DFT results

Task: estimate the hybrid DFT (HSE06) result for TaGeSi (C2/m).
Answer: theoretical energy band gap 0.00 eV
Experiment gives TaGeSi (phase not stated) a band gap of 0 eV (metallic, no gap).

Task: estimate the DFT (PBEsol) result for Al2Ga2SrBa (P4mm).
Answer: E_f -0.42 eV atom⁻¹

Q: What does DFT (r2SCAN) give for Co2TaP2 (P-3m1)?
A: The E_f is -0.65 eV atom⁻¹.

Q: What does DFT (PBEsol) give for Zn3Cd2Se5 (R3m) (remark: doubtful)?
A: The static ε_r is 10.9.

Task: estimate the r2SCAN+SOC result for In2Cd2Zn3S8 (F222) (-3.6% biaxial strain in the (001) plane, other dimensions held).
Answer: strain energy 24.46 meV atom⁻¹ and half-trace of the in-plane stress tensor (compression negative) -5.092 GPa

Task: estimate the optPBE-vdW result for Mg2CaSb2O8 (P-3).
Answer: atomic volume 16.7 Å³ per atom

Task: estimate the AM05 result for Ba2In2O5 (P4/mmm).
Answer: atomic volume 16.7 Å³ per atom
As measured, Ba2In2O5 (Ima2) has a volume of 16.97 Å³/atom (diffraction).

Task: estimate the hybrid DFT (HSE06) result for Hf3TiN4 (Pmm2) (remark: doubtful: it includes the strain energy of another functional's geometry).
Answer: E_f -1.72 eV atom⁻¹

Q: What does DFT (PBEsol) give for CsRbCa2AsSb (P4mm)?
A: The E_f is -0.84 eV atom⁻¹.

Task: estimate the DFT (PBEsol) result for PdCs2F6 (P-3m1) (at 20 GPa).
Answer: theoretical E_g (direct) 2.393 eV

Q: What does DFT (PBEsol) give for RhYS (F-43m) (remark: without LO-TO splitting)?
A: The highest phonon wavenumber at q = 0 (without LO–TO splitting) is 213 1/cm.

Task: estimate the SevenNet-l3i5 (machine-learned potential) result for Al3CoIr2 (P-3m1).
Answer: G_H 61.20 GPa, E_Hill 168.7 GPa, elastic tensor component C11 324.6 GPa, elastic tensor component C12 183.0 GPa, elastic tensor component C13 173.8 GPa and elastic tensor component C33 373.1 GPa